First-principles data

We ran the RPA on formation and cohesion (on r²SCAN's orbitals) on Na<sub>6</sub>TeO<sub>6</sub> in #14 and found that its formation energy from exact exchange plus RPA correlation (EXX+RPA) is -1.68 eV/atom and its atomisation energy per atom within the random phase approximation (RPA) is 3.45 eV/atom.
When Sc<sub>3</sub>SbTe<sub>3</sub> in #47 is calculated with the RPA on formation and cohesion (on r²SCAN's orbitals), the formation energy from exact exchange plus RPA correlation (EXX+RPA) is -1.26 eV/atom and the atomisation energy per atom within the random phase approximation (RPA) is 4.28 eV/atom.
We ran the RPA on formation and cohesion (on r²SCAN's orbitals) on TiTaC<sub>2</sub> in #123 (remark: from hcp Ti) and found that its formation energy from exact exchange plus RPA correlation (EXX+RPA) is -0.89 eV/atom.
When Ti2N (P42/mnm) is measured, the formation enthalpy is -397.4 kJ/mol (handbook value quoted as experimental). We ran the RPA on formation and cohesion (on r²SCAN's orbitals) on epsilon-Ti2N in P42/mnm (remark: from hcp Ti) and found that its formation energy from exact exchange plus RPA correlation (EXX+RPA) is -1.31 eV/atom.
When Mn2Ga5 in P4/mbm is calculated with the RPA on formation and cohesion (on r²SCAN's orbitals) (remark: from α-Mn), the formation energy from exact exchange plus RPA correlation (EXX+RPA) is -0.143 eV/atom.
In the lab, ZrMo2 (Fd-3m) shows a formation enthalpy of -17.4 kJ/mol (powder, high-temperature direct synthesis calorimetry). We ran the RPA on formation and cohesion (on r²SCAN's orbitals) on C15 ZrMo<sub>2</sub> in #227 (remark: from hcp Zr) and found that its formation energy from exact exchange plus RPA correlation (EXX+RPA) is -0.127 eV/atom.
When BaSr<sub>3</sub>Si<sub>4</sub>O<sub>12</sub> in #5 is calculated with the RPA on formation and cohesion (on r²SCAN's orbitals), the formation energy from exact exchange plus RPA correlation (EXX+RPA) is -3.24 eV/atom and the atomisation energy per atom within the random phase approximation (RPA) is 5.92 eV/atom.
When Ti<sub>2</sub>SnN in #194 is calculated with the RPA on formation and cohesion (on r²SCAN's orbitals) (remark: from hcp Ti and white Sn), the formation energy from exact exchange plus RPA correlation (EXX+RPA) is -1.109 eV/atom.
We ran the RPA on formation and cohesion (on r²SCAN's orbitals) on Y<sub>4</sub>MgS<sub>7</sub> in #8 and found that its formation energy from exact exchange plus RPA correlation (EXX+RPA) is -2.29 eV/atom and its atomisation energy per atom within the random phase approximation (RPA) is 5.43 eV/atom.
We ran the RPA on formation and cohesion (on r²SCAN's orbitals) on Ba<sub>2</sub>HCl<sub>2</sub>F in #129 and found that its formation energy from exact exchange plus RPA correlation (EXX+RPA) is -2.73 eV/atom and its atomisation energy per atom within the random phase approximation (RPA) is 4.22 eV/atom.
When CaCo2Ge2 in I4/mmm is calculated with the RPA on formation and cohesion (on r²SCAN's orbitals) (remark: from ferromagnetic hcp Co), the formation energy from exact exchange plus RPA correlation (EXX+RPA) is -0.358 eV/atom.
We ran the RPA on formation and cohesion (on r²SCAN's orbitals) on Li2CaI4 in Cmmm and found that its formation energy from exact exchange plus RPA correlation (EXX+RPA) is -1.60 eV/atom and its atomisation energy per atom within the random phase approximation (RPA) is 2.90 eV/atom.
When Bi<sub>2</sub>In<sub>2</sub>Te<sub>5</sub> in #164 is calculated with the RPA on formation and cohesion (on r²SCAN's orbitals) (remark: from fcc In), the formation energy from exact exchange plus RPA correlation (EXX+RPA) is -0.228 eV/atom.
We ran the RPA on formation and cohesion (on r²SCAN's orbitals) on C<sub>4</sub>H<sub>4</sub>N<sub>8</sub> in #14 and found that its formation energy from exact exchange plus RPA correlation (EXX+RPA) is 0.43 eV/atom and its atomisation energy per atom within the random phase approximation (RPA) is 4.31 eV/atom.
When ThSiTe in I4/mmm is calculated with the RPA on formation and cohesion (on r²SCAN's orbitals), the formation energy from exact exchange plus RPA correlation (EXX+RPA) is -0.93 eV/atom.
We ran the RPA on formation and cohesion (on r²SCAN's orbitals) on Mg<sub>2</sub>SnGeN<sub>4</sub> in #7 (remark: from white Sn) and found that its formation energy from exact exchange plus RPA correlation (EXX+RPA) is -0.61 eV/atom.